Computed values

DFT-PBEsol predicts that Bi₄Pt₄Ti₃ [I-42m] (ε_biax = +2% in the (100) plane) has a calculated energy band gap of 0.2 eV.
DFT-HSE06 gives CdCu₂In₂Se₅ [Cm] (+1.6% (001) biaxial strain, out-of-plane dimension fixed) a calculated energy band gap of 0.6 eV.
HSE06+D3 predicts that C7H6FN3O4S2 [P1] (+2.4% biaxial strain in the (001) plane, other dimensions held) has a calculated energy band gap of 4.7 eV.
v2-sregTM gives Fe₃RuTi₄ [I4/mmm] (under 2 GPa pressure) a calculated energy band gap of 0.0 eV.
PBE0 gives AuH₂RbS₂ [Pm] a calculated energy band gap of 2.8 eV.
DFT-HSE06 predicts that RaO [F-43m] has a calculated energy band gap of 2.6 eV.
HSE06+D3 gives AlGaS₃ [Cmc2₁] (ε_biax = -1.5% in the (010) plane) a calculated energy band gap of 3.7 eV.
DFT-PBEsol gives CsS₃Sn [P-1] a calculated energy band gap of 1.7 eV. Experiment gives CsS3Sn (P-1) a band gap of 2.44 eV (triclinic).
DFT-HSE06 predicts that ordered InGaS₀.₅Te₂.₅ [Cm] (ε_biax = +4.5% in the (100) plane) has a calculated energy band gap of 0.7 eV.
PBEsol+DMFT gives Ag₃CoSc₄ [P4/mmm] a calculated energy band gap of 0.0 eV.
SCAN+rVV10 predicts that O₂Pu [I4₁/amd] (remark: doubtful) has a calculated energy band gap of 0.0 eV. Experimentally, O2Pu (Fm-3m) has a band gap of 2.8 eV (film, 295 K, optical absorption).
HSEsol gives Bi₂GeS₂Te₂ [Imm2] a calculated energy band gap of 0.0 eV.
DFT-HSE06 gives Ca₂SiTe₄ [P2/m] a calculated energy band gap of 0.0 eV.
M08-HX predicts that C₆H₁₂Se₂ [P-1] (under 1.5 GPa pressure) has a calculated energy band gap of 5.0 eV.
HSE03 predicts that BaMoS₄ [I4₁/a] (ε_biax = +2.4% in the (001) plane) has a calculated energy band gap of 1.7 eV.
DFT-HSE06 gives LaPd₆Zr [P4/mmm] a calculated energy band gap of 0.0 eV.
SCAN gives SnWS2Se2 [P-3m1] a calculated energy band gap of 0.0 eV.
LC-ωPBE predicts that Ba₃GeO [Pm-3m] has a calculated energy band gap of 3.6 eV. In the lab, Ba3GeO (Pnma) shows an optical gap of 0.58 eV (at an unstated temperature, by diffuse reflectance, on a polycrystal).
HSE06+D3 predicts that rhombohedral S (ε_biax = +2.25% in the (0001) plane) has a calculated energy band gap of 3.4 eV. As measured, unstrained S (Fddd) has a band gap of 2.6 eV (300 K).
DFT-PBEsol gives AgAlSe₃Zn [Cm] (Cm site ordering, fraction of unlike pairs = 57%) a calculated energy band gap of 0.5 eV.
DFT-HSE06 gives Au₂GeSe₃ [Cc] a calculated energy band gap of 1.2 eV.
B1WC gives C [P43212] a calculated energy band gap of 6.2 eV. Experimentally, C (diamond, Fd-3m) has a band gap of 5.4 eV (300 K).
DFT-PBEsol gives NpSe₂ [P4/nmm] a calculated energy band gap of 0.0 eV.
mBEEF gives GeLi₂Se₄Sr [I-42m] a calculated energy band gap of 2.1 eV.
PBE0 predicts that CdHg₂SSe₂ [Imm2] has a calculated energy band gap of 1.0 eV.
DFT-HSE06 predicts that Mn₂SSe₂ [R-3m] has a calculated energy band gap of 0.0 eV.
DFT-HSE06 predicts that AgBa₂CuSb₂ [P-6m2] (uniaxial strain ε = -1% along [11-20]) has a calculated energy band gap of 0.4 eV.
DFT-HSE06 predicts that Pt4NiAl2Ge3 [Amm2] has a calculated energy band gap of 0.0 eV.
DFT-HSE06 gives Hf3Ni4 [I4/mmm] a calculated energy band gap of 0.0 eV.
GLLB-SC predicts that CaCdHP [P6₃mc] has a calculated energy band gap of 2.6 eV.
DFT-r2SCAN gives Bi₂O₆RuTi [R3] a calculated energy band gap of 0.9 eV.
DFT-HSE06 predicts that Nb3C4 [Immm] has a calculated energy band gap of 0.0 eV.